With DFT-r2SCAN, we obtain for Zr2MnRu5Si2 in P4/mbm, #127 an average volume per atom of 15.1 Å^3/atom.
Calculations on SrIn2O4 in Pnma with DFT-r2SCAN yield an electron DOS mass m_de of 0.27 m_0, a N_C (300 K) of 3.6e+18 cm^-3, an energy difference between the first and second conduction bands of 1.58 eV, a hole effective mass m_p* of 4.2 m_0, a m_h* (DOS) of 16 m_0 and a valence band effective density of states N_v at room temperature of 1.5e+21 cm^-3.
With DFT-r2SCAN, we obtain for Sr2Au3Bi in Fmmm, #69 an imaginary part of the interband dielectric function at 3 eV of 9.2 and an imaginary part of the interband dielectric function at 5 eV of 5.7.
Calculations on C4H6O4Zn in P21/c with r²SCAN+rVV10 yield an average Bader volume per Zn atom of 10.6 Å3, an average Bader volume per H atom of 6.6 Å3, an average Bader volume per C atom of 7.9 Å3 and an average Bader volume per O atom of 16.3 Å3.
When Ag3PO4 (cubic, P-43n) is measured, the density is 6.37 g/cm³ (298 K). Calculations on Ag3PO4 in Pmn21 with DFT-r2SCAN yield an E_hull of 24 meV atom⁻¹, a cohesive energy (E_coh) of 4.13 eV atom⁻¹ and a theoretical density of 6.18 g/cc.
Calculations on PbBiBS4 in P21, #4 with r²SCAN+rVV10 yield a hole effective mass along [100] of 0.88 m_0, a hole mass along the b-axis of 2.0 m_0 and an effective hole mass along the ab-plane normal of 6.3 m_0.
Calculations on MgCdP2O7 in C2, #5 with r²SCAN shifted to the HSE06 gap yield a photon energy at which the direct absorption coefficient reaches 1 μm⁻¹ of 6.42 eV, a computed onset–gap separation (E_onset − E_gap) of 0.65 eV, a photon energy at which the direct absorption coefficient reaches 10 μm⁻¹ of 7.50 eV, a coefficient of direct absorption for 589 nm light of 0.00 per μm and a theoretical maximum power conversion efficiency of a 0.5 μm thick solar cell from direct absorption of 0.0 %.
With r²SCAN+rVV10, we obtain for Cs3PSe4 in Pnma, #62 an E_hull of 0.0 meV atom⁻¹, a cohesive energy (E_coh) of 3.19 eV atom⁻¹ and a theoretical density of 4.23 g/cc.
Calculations on ZrNi5P in P4/mmm, #123 with DFT-r2SCAN yield a reflectance at a wavelength of 450 nm of 54 %, a reflectance at a wavelength of 550 nm of 60 %, a reflectance at a wavelength of 633 nm of 56 % and a reflectance at a wavelength of 650 nm of 56 %.
Calculations on C11H9N5OS in P-1 with DFT-HSE06 yield a computed VBM–CBM gap of 4.29 eV.
Calculations on UCo in I213, #199 with DFT-r2SCAN yield an average Bader volume per U atom of 17.9 Å3 and an average Bader volume per Co atom of 12.7 Å3.
With r²SCAN+rVV10, we obtain for Nb2S2IBr in Imm2, #44 a first-neighbor distance r(Nb–S) of 2.38 Å, a first-neighbor distance r(Nb–Br) of 2.82 Å and a first-neighbor distance r(Nb–I) of 2.98 Å.
Calculations on Ta2NbRh in P4/mmm, #123 with DFT-r2SCAN yield a plasma frequency ω_p of 5.13 eV, a Fermi velocity v_F (rms) of 4.48 ×10⁵ m/s, a resistivity–mean free path product (ρλ) of 9.35 ×10⁻¹⁶ Ω m², a lowest plasma frequency ω_p of 4.23 eV, a max. plasma freq. of 5.53 eV and a best-axis ρλ of 8.12 ×10⁻¹⁶ Ω m².
Calculations on ZrIrZn in Cmcm with DFT-r2SCAN yield a mean imaginary part of the interband dielectric function from 800 to 2500 nm of 22.
Calculations on CaYPd5Si2 in P4/mmm, #123 with DFT-r2SCAN yield a rigidity modulus of 45.7 GPa, an elastic modulus of 122 GPa, a Poisson ratio (ν) of 0.33, a theoretical density of 7.75 g/cc, a bulk modulus of elasticity of 120 GPa and a universal anisotropy of 0.58.
Calculations on AgMnIO6 in P312 with r²SCAN shifted to the HSE06 gap yield a computed onset–gap separation (E_onset − E_gap) of 0.46 eV, a photon energy at which the direct absorption coefficient reaches 10 μm⁻¹ of 2.68 eV, a coefficient of direct absorption for 589 nm light of 0.012 per μm and a theoretical maximum power conversion efficiency of a 0.5 μm thick solar cell from direct absorption of 11.6 %.
Calculations on Sr3Mg7Zn2 in R-3m, #166 with DFT-r2SCAN yield a first-neighbor distance r(Mg–Zn) of 2.82 Å, a Mg–Mg nearest-neighbor distance of 3.15 Å, a first-neighbor distance r(Sr–Zn) of 3.65 Å and a first-neighbor distance r(Sr–Mg) of 3.71 Å.
With r²SCAN+rVV10, we obtain for C7H6BrNO in P212121, #19 an E_hull of 398 meV atom⁻¹, a cohesive energy (E_coh) of 4.85 eV atom⁻¹ and a theoretical density of 1.96 g/cc.
Calculations on VFeCoGe in F-43m, #216 with DFT-r2SCAN yield an absorption cross section per particle volume (C_abs/V) for a small sphere immersed in water, 400 to 700 nm of 7.9 μm²/μm³ and an absorption cross section per particle volume (C_abs/V) for a small sphere immersed in water, 700 to 1350 nm of 1.7 μm²/μm³.
Calculations on Mg2ZrNi in P4mm with DFT-r2SCAN yield a volume scaling exponent of the magnetic moment of -1.38 and a bulk modulus of elasticity of 61.1 GPa.
Calculations on CaHf2Pt2 in I4/mmm with DFT-r2SCAN yield a L* (CIELAB colour) of 70, an a* coordinate in CIELAB color space of 5, a colour coordinate b* of 0.00 and a C* (CIELAB color) of 5.
With DFT-r2SCAN, we obtain for Y7Ni2Zn in P4/mbm, #127 an average Y Bader charge of 0.95 e, an average Ni Bader charge of -2.32 e and an average Zn Bader charge of -1.99 e.
Experiment gives Na3Ce2(CO3)4F (P63/mmc) a volume of 11.51 Å³/atom (diffraction). With r²SCAN+U, we obtain for Na3Ce2(CO3)4F in P63/mmc, #194 an average volume per atom of 11.5 Å^3/atom.
With DFT-r2SCAN, we obtain for HfNiZn in P-62m, #189 a rigidity modulus of 50.7 GPa, an elastic modulus of 137 GPa, a Poisson ratio (ν) of 0.35, a theoretical density of 11.2 g/cc, a bulk modulus of elasticity of 154 GPa and a universal anisotropy of 1.7.